Computed values

| Formula | Symmetry | Case | Functional | Remark | Result | observed |
|---|---|---|---|---|---|---|
| (20-1) GdIn6GaSe20 surface | P21 | - | r²SCAN+rVV10 | - | ionization energy 5.62 eV | - |
| (110) B2 MgPd surface | - | - | r²SCAN | - | work function 4.12 eV | - |
| Pt2ThO6 | P-31m | ion: O, by: vacancy, directions: 1 | a search for hops corrected in HSE06 (with a learned potential, which alone relaxed some or all structures) | here with no correction for the supercell's size | migration barrier for O by vacancies along the easiest path, by HSE06 1.60 eV | - |
| Tl6Si2O7 | P-3 | - | r²SCAN | - | magnetic moment 0.00 μB per atom | - |
| GaRh3O6 | R3 | - | r²SCAN | - | formation energy -1.17 eV per atom | - |
| KY2CuS4 | Cmcm | - | r²SCAN | - | volume 22.8 Å³ per atom | volume 22.50 Å³/atom (diffraction) |
| (01-12) ordered TiSe1.5S0.5 surface | R-3m | - | RPBE | - | adsorption energy of H by RPBE -0.35 eV; adsorption energy of OH by RPBE 0.04 eV; adsorption energy of H less that of OH by RPBE -0.39 eV | - |
| Ti2TaC2N | P-3m1 | - | r²SCAN | - | magnetic moment 0.00 μB per atom | - |